DFT results

## Ti2NI [P-6m2]
PBE results
ρ_calc: 6.312 g/cc
mean NN distance: 2.400 Å
unit-cell parameter a: 3.237 Å
cell parameter along the c axis: 6.859 Å
average nearest-neighbor distance at the 6-coordinate I site: 2.886 Å

## layered perovskite Sr2MoO4 [I4/mmm]
LAK results
average DOS within approximately ±0.2 eV of the Fermi level: 0.328 states/eV per atom

## Ge2MoSi2W [Amm2], +3% (001) biaxial strain
PBE results
volume per atom: 15 Å³/atom

## CoScSi [Pnma]
PBEsol results
remark: doubtful: the average over energy may be far from the value at the Fermi level itself, and can even change the other way
average DOS within approximately ±0.4 eV of the Fermi level: 0.562 states/eV per atom

## O9Pb3SnTi2 [Cm]
MACE-MPA-0 (machine-learned potential) results
enthalpy of formation: -2.1 eV/atom

## Mo4S5Te3 [Cm]
PBE+D3(BJ) results
unit-cell parameter a: 26.33 Å
unit cell dimension b: 3.274 Å
cell parameter along the c axis: 5.611 Å
ρ_calc: 6.454 g/cc
mean NN distance: 2.474 Å
angle β between the conventional lattice vectors a and c: 99.52 deg

## tin(IV) oxide [C2/c]
PBEsol results
ρ_calc: 5.554 g/cc
mean NN distance: 1.980 Å
unit-cell parameter a: 6.344 Å
unit cell dimension b: 14.34 Å
cell parameter along the c axis: 8.048 Å
angle β between the conventional lattice vectors a and c: 99.97 deg
observed: SnO2 (tetragonal, P42/mnm): density = 6.85 g/cm³ (298 K)

## AlFePtRh [Pmmm], under 4.5 GPa
PBEsol results
volume per atom: 13 Å³/atom

## AuGaS2 [P4/nmm], at the lattice parameters of AuGaSe2
PBE+D3(BJ) results
remark: doubtful
average DOS within approximately ±0.2 eV of the Fermi level: 0.273 states/eV per atom

## Sc3GaAl2N6 [Cm]
MACE-MPA-0 (machine-learned potential) results
bulk elastic modulus: 142 GPa

## AlLi2Pd [F-43m]
optB88-vdW results
volume per atom: 14 Å³/atom
observed: volume = 13.72 Å³/atom (diffraction)

## manganous iodide, atomically thin sheet
HSE06 results
remark: not the ground state
theoretical energy band gap: 3.1 eV

## NbS6Sn2 [P-3m1]
LDA results
average DOS within approximately ±0.2 eV of the Fermi level: 0.294 states/eV per atom

## Mg3MnO4 [Pm-3m]
rigid-ion Morse (force field) results
volume per atom: 10 Å³/atom

## HfTiO4 [I-4m2]
PBE0 results
theoretical lowest direct bandgap: 4.646 eV

## CsCl-type iron monoaluminide, -2% [001] uniaxial strain
PBEsol results
volume per atom: 11 Å³/atom
observed: unstrained FeAl (Pm-3m): volume = 12.32 Å³/atom (diffraction)

## NiPdSi2 [P4mm], under 1.5 GPa
PBEsol results
volume per atom: 13 Å³/atom

## Ir2O8RuTi [Cmm2], +1.6% [010] uniaxial strain
PW91 results
average DOS within approximately ±0.4 eV of the Fermi level: 0.502 states/eV per atom

## GaLu2O6Sc [P-6m2], [11-20]–[1-100] shear strain: +3%
LDA results
directionally averaged hole effective mass (harmonic mean): 1.414 m0
energy relative to the unstrained structure: 2.351 meV atom⁻¹
shear stress: 2.064 GPa

## ditantalum pentoxide [Pmm2], +2% (001) biaxial strain
PET-MAD-S 1.6 (machine-learned potential) results
volume per atom: 13 Å³/atom
observed: unstrained Ta2O5 (Pmmm): volume = 12.73 Å³/atom (diffraction)

## CdO8Sc4Zn [F-43m]
PBEsol results
directionally averaged hole effective mass (harmonic mean): 0.912 m0
modulus of rigidity (Hill average): 64.07 GPa
E_VRH: 169.2 GPa
C11: 219.0 GPa
C12: 125.5 GPa

## Fe6Ge6Sc [P6/mmm], [1-100]–[11-20] shear strain: +1.5%
PET-OMat-S (machine-learned potential) results
energy relative to the unstrained structure: 0.646 meV atom⁻¹
shear stress: 1.026 GPa

## BMgNi3 [Pm-3m], at the lattice parameters of MgCNi3
PBEsol results
total magnetic moment per atom: 0.0 μB/atom

## ZnSiS3, sheet
rev-vdW-DF2 results
remark: doubtful
work function Φ: 5.4 eV